Simulation summary

Task: estimate the r2SCAN+SOC result for the (001) facet of Ti₃MoC₃ (Cmcm) (film thickness 4.3 Å) (remark: doubtful).
Answer: N(E) within ~0.2 eV of E_F 0.168 states/eV per atom

Q: What does r2SCAN+D3(BJ)-ATM give for the neutral point defect Ti(Sr) in cubic strontium titanate (supercell size: 40 atoms, reference: pure elements) (remark: doubtful: the cell's symmetry or starting geometry may have kept it from a lower structure)?
A: The formation enthalpy is 4.62 eV.

Task: estimate the HISS result for the point defect Cd(Ti) in B11 TiAg (substitution level 1/16).
Answer: N(E) within ~0.4 eV of E_F 0.323 states/eV per atom

Q: What does HSE give for the (112̄0) facet of CdZnSe₂ (R3m) (film thickness 10.3 Å)?
A: The computed energy gap is 2.38 eV.
In the lab, bulk CdZnSe2 (alloy, F-43m) shows a band gap of 2.1 eV (experimental value quoted from Adachi's 2009 compilation).

Q: What does r²SCAN give for zircon-type lutetium orthovanadate (I4₁/amd)?
A: The computed energy gap is 3.29 eV.
In experiments on it, the band gap is 3.8 eV (single crystal).

Task: estimate the HSE result for a thin (010)-oriented layer of Pd₃Te₂ (thickness ≈ 11 Å, S substituted for the outermost Te).
Answer: work function Φ 5.13 eV

Task: estimate the PET-OMat-S (machine-learned potential) result for the (010) facet of Ba₂CaWO₆ (barium calcium tungstate) (C2/m) (film thickness 8.8 Å).
Answer: surface energy per unit area 0.97 J/m^2

Task: estimate the HSE result for the (010) facet of PdNiAu₂Sn₆ (P2₁/c) (film thickness 12.8 Å) (remark: doubtful: it includes the strain energy of another functional's geometry).
Answer: surface energy per unit area 0.63 J/m^2